DFT results

CdInPS (space group Pmm2)
functional: r2SCAN
theoretical band gap Eg: 0.75 eV

wurtzite magnesium monosulfide (space group P63mc, hexagonal)
functional: HSE06
theoretical band gap Eg: 4.57 eV

GeIrSe (space group P21/c)
functional: DD-RSH-CAM with spin-orbit coupling
theoretical band gap Eg: 1.28 eV

AuBi2InPt3Te (space group P3m1, trigonal)
functional: PBEsol
theoretical band gap Eg: 0.00 eV

germanium(II) telluride (space group Pnma, orthorhombic)
functional: HSE06
theoretical band gap Eg: 0.54 eV
measured: GeTe (amorphous): optical gap = 0.7 eV (298 K, Tauc gap)

Mg2SeS (space group R-3m)
functional: r²SCAN+rVV10
theoretical band gap Eg: 2.65 eV

rhombohedral yttrium oxide fluoride (space group R-3m, rhombohedral)
functional: HSE06
theoretical band gap Eg: 6.64 eV
measured: band gap = 7.2 eV (powder)

platinum(IV) selenide (space group R-3m, rhombohedral)
functional: r²SCAN+D4
theoretical band gap Eg: 0.56 eV
measured: PtSe2 (1T, P-3m1): band gap = 0.62 eV (film, bilayer, scanning tunneling spectroscopy)

hR24-tungsten triboride (space group R-3m, rhombohedral)
functional: r2SCAN
theoretical band gap Eg: 0.00 eV

ordered Ga0.25Al0.75Se (space group P3m1, trigonal)
functional: HSE06
theoretical band gap Eg: 2.37 eV

MnO8Pt3 (space group Pmc21, orthorhombic)
functional: HSE06
theoretical band gap Eg: 2.26 eV

Co4FeNi (space group P-6, hexagonal)
functional: r2SCAN
theoretical band gap Eg: 0.00 eV

HgPdTe (space group Pnma, orthorhombic)
functional: r2SCAN
theoretical band gap Eg: 0.00 eV

Y8Si6H7Br8F21 (space group P1)
functional: r2SCAN
theoretical band gap Eg: 2.36 eV

GaYZn (space group P63mc, hexagonal)
functional: revTPSS
theoretical band gap Eg: 0.00 eV

BeCd4Te5 (space group I-4m2, tetragonal)
functional: G0W0 with spin-orbit coupling
theoretical band gap Eg: 1.82 eV